{"compound": "AgCu4As3S4", "space_group": "Pm, monoclinic", "system": "(001) plane strained biaxially by +0.75%", "method": "PBE", "unit cell dimension a [Å]": 5.514, "lattice parameter b [Å]": 3.912, "lattice parameter c [Å]": 11.37, "D_calc [g/cc]": 4.857, "⟨dNN⟩ [Å]": 2.289, "shortest Ag–X distance (X in the first shell) [Å]": 2.447}
{"compound": "CuPt-ordered GaAs0.5Sb0.5", "system": "ε_[1-100] = -1%, uniaxial", "method": "PBE", "unit cell dimension a [Å]": 4.208, "lattice parameter c [Å]": 20.79, "D_calc [g/cc]": 5.219, "⟨dNN⟩ [Å]": 2.537, "shortest Ga–X distance (X in the first shell) [Å]": 2.488, "longest Ga bond length in the first coordination shell [Å]": 2.690}
{"compound": "PbZrO2Se", "space_group": "P4/mmm, tetragonal", "method": "PBEsol", "unit cell dimension a [Å]": 4.138, "lattice parameter c [Å]": 5.426, "D_calc [g/cc]": 7.317, "⟨dNN⟩ [Å]": 2.369, "shortest Pb–X distance (X in the first shell) [Å]": 2.926, "longest Pb bond length in the first coordination shell [Å]": 2.926}
{"compound": "Zr2HfCN2", "space_group": "I4/mmm", "method": "PBEsol", "unit cell dimension a [Å]": 3.231, "lattice parameter c [Å]": 13.74, "D_calc [g/cc]": 9.282, "⟨dNN⟩ [Å]": 2.276}
{"compound": "Hf4WSi5", "space_group": "R-3m, rhombohedral", "system": "pressurized to 9 GPa", "method": "PBEsol", "unit cell dimension a [Å]": 3.632, "lattice parameter c [Å]": 44.42, "D_calc [g/cc]": 10.19, "⟨dNN⟩ [Å]": 2.553, "shortest W–X distance (X in the first shell) [Å]": 2.455, "longest W bond length in the first coordination shell [Å]": 2.455}
{"compound": "WNb3", "space_group": "P4/mmm, tetragonal", "method": "PBEsol", "unit cell dimension a [Å]": 4.575, "lattice parameter c [Å]": 3.237, "D_calc [g/cc]": 11.34, "⟨dNN⟩ [Å]": 2.802, "shortest W–X distance (X in the first shell) [Å]": 2.802, "longest W bond length in the first coordination shell [Å]": 2.802}
{"compound": "WMoP2Br2", "space_group": "P-6m2", "system": "at 2 GPa", "method": "PBE+D3(BJ)", "unit cell dimension a [Å]": 3.171, "lattice parameter c [Å]": 12.05, "D_calc [g/cc]": 7.934, "⟨dNN⟩ [Å]": 2.530, "shortest Br–X distance (X in the first shell) [Å]": 2.620, "longest Br bond length in the first coordination shell [Å]": 2.620}
{"compound": "MoSiC2", "space_group": "P6_3mc, hexagonal", "method": "PBE", "unit cell dimension a [Å]": 3.115, "lattice parameter c [Å]": 11.19, "D_calc [g/cc]": 5.226, "⟨dNN⟩ [Å]": 1.941}
{"compound": "CaMg4Hf", "space_group": "P-6m2, hexagonal", "method": "PBE", "unit cell dimension a [Å]": 5.987, "lattice parameter c [Å]": 9.535, "D_calc [g/cc]": 3.543, "⟨dNN⟩ [Å]": 3.014}
{"compound": "SnMgSiGeN4", "space_group": "Cm, monoclinic", "method": "r2SCAN", "unit cell dimension a [Å]": 8.781, "lattice parameter b [Å]": 5.490, "lattice parameter c [Å]": 5.017, "D_calc [g/cc]": 4.921, "⟨dNN⟩ [Å]": 1.846, "conventional unit-cell parameter β [°]": 123.2}
{"compound": "ordered Hf0.25Zr0.75O2", "space_group": "I-42m, tetragonal", "method": "PBE", "unit cell dimension a [Å]": 5.109, "lattice parameter c [Å]": 10.54, "D_calc [g/cc]": 7.000, "⟨dNN⟩ [Å]": 2.068, "shortest Hf–X distance (X in the first shell) [Å]": 2.058, "longest Hf bond length in the first coordination shell [Å]": 2.058}
{"compound": "HfSn3O8", "space_group": "P-42m, tetragonal", "system": "pressurized to 6 GPa", "method": "r2SCAN", "unit cell dimension a [Å]": 5.001, "lattice parameter c [Å]": 5.261, "D_calc [g/cc]": 8.364, "⟨dNN⟩ [Å]": 2.010, "shortest Hf–X distance (X in the first shell) [Å]": 2.071, "longest Hf bond length in the first coordination shell [Å]": 2.071}
{"compound": "L12 MnPt3", "space_group": "Pm-3m, cubic", "system": "pressurized to 6 GPa", "method": "PBEsol", "unit cell dimension a [Å]": 3.843, "D_calc [g/cc]": 18.73, "⟨dNN⟩ [Å]": 2.717, "shortest Mn–X distance (X in the first shell) [Å]": 2.717, "longest Mn bond length in the first coordination shell [Å]": 2.717, "dilatation ΔV/V [%]": -2.236, "experiment": "MnPt3 (cP4, Pm-3m) at ambient pressure: a = 3.9 Å"}
{"compound": "Fe3Pt3PdNi5", "space_group": "Pm", "system": "+0.5% uniaxial strain along [100]", "method": "PBE", "unit cell dimension a [Å]": 5.300, "lattice parameter b [Å]": 3.700, "lattice parameter c [Å]": 8.333, "D_calc [g/cc]": 12.34, "⟨dNN⟩ [Å]": 2.541, "shortest Fe–X distance (X in the first shell) [Å]": 2.469}
{"compound": "KNaNiF4", "space_group": "I4mm", "system": "+1% uniaxial strain along [110]", "method": "PBEsol", "unit cell dimension a [Å]": 3.971, "lattice parameter c [Å]": 12.33, "D_calc [g/cc]": 3.363, "⟨dNN⟩ [Å]": 2.105, "shortest Na–X distance (X in the first shell) [Å]": 2.390, "longest Na bond length in the first coordination shell [Å]": 2.836}
{"compound": "ordered WReS2Te0.5Se1.5", "space_group": "Pm, monoclinic", "system": "pressurized to 2 GPa", "method": "PBE+D3(BJ)", "unit cell dimension a [Å]": 5.569, "lattice parameter b [Å]": 3.192, "lattice parameter c [Å]": 12.37, "D_calc [g/cc]": 9.315, "⟨dNN⟩ [Å]": 2.442, "shortest Re–X distance (X in the first shell) [Å]": 2.359}
{"compound": "ordered W0.5Mo0.5SSe", "space_group": "P-6m2, hexagonal", "method": "PBE+D3(BJ)", "unit cell dimension a [Å]": 3.211, "lattice parameter c [Å]": 12.45, "D_calc [g/cc]": 7.495, "⟨dNN⟩ [Å]": 2.468, "shortest S–X distance (X in the first shell) [Å]": 2.420, "longest S bond length in the first coordination shell [Å]": 2.420}
{"compound": "ordered Sn1.5Ge0.5SiN4", "space_group": "Pm, monoclinic", "method": "PBEsol", "unit cell dimension a [Å]": 8.127, "lattice parameter b [Å]": 3.172, "lattice parameter c [Å]": 8.273, "D_calc [g/cc]": 5.265, "⟨dNN⟩ [Å]": 1.843, "conventional unit-cell parameter β [°]": 118.0}
{"compound": "LiSrMn2F11", "space_group": "I4/mcm, tetragonal", "method": "PBE+U", "unit cell dimension a [Å]": 8.930, "lattice parameter c [Å]": 10.38}
{"compound": "Pb3Si5", "space_group": "Pmm2", "system": "+1% uniaxial strain along [100]", "method": "r2SCAN", "unit cell dimension a [Å]": 4.099, "lattice parameter b [Å]": 4.239, "lattice parameter c [Å]": 12.42, "D_calc [g/cc]": 5.864, "⟨dNN⟩ [Å]": 2.509, "shortest Si–X distance (X in the first shell) [Å]": 2.409}
{"compound": "Hf9Mo4Fe", "space_group": "P63/mmc", "method": "PBE", "unit cell dimension a [Å]": 8.671, "lattice parameter c [Å]": 8.418}
{"compound": "SrSnO3", "space_group": "Imma", "method": "PBEsol", "unit cell dimension a [Å]": 5.718, "lattice parameter b [Å]": 8.056, "lattice parameter c [Å]": 5.773, "D_calc [g/cc]": 6.353, "⟨dNN⟩ [Å]": 2.147, "experiment": "SrSnO3 (orthorhombic, Pnma): density = 6.56 g/cm³ (powder, X-ray density)"}
{"compound": "ordered BaZr0.5Ti0.5O3", "space_group": "P4/mmm, tetragonal", "system": "pressurized to 8 GPa", "method": "LDA", "unit cell dimension a [Å]": 4.010, "lattice parameter c [Å]": 7.953, "D_calc [g/cc]": 6.619, "⟨dNN⟩ [Å]": 2.125, "shortest Zr–X distance (X in the first shell) [Å]": 2.005, "longest Zr bond length in the first coordination shell [Å]": 2.079}
{"compound": "SrAuBi", "space_group": "P6_3/mmc, hexagonal", "method": "PBE", "unit cell dimension a [Å]": 4.898, "lattice parameter c [Å]": 8.898, "D_calc [g/cc]": 8.867, "⟨dNN⟩ [Å]": 3.084, "shortest Bi–X distance (X in the first shell) [Å]": 2.828, "longest Bi bond length in the first coordination shell [Å]": 2.828, "experiment": "a = 4.795, c = 8.677 Å (diffraction)"}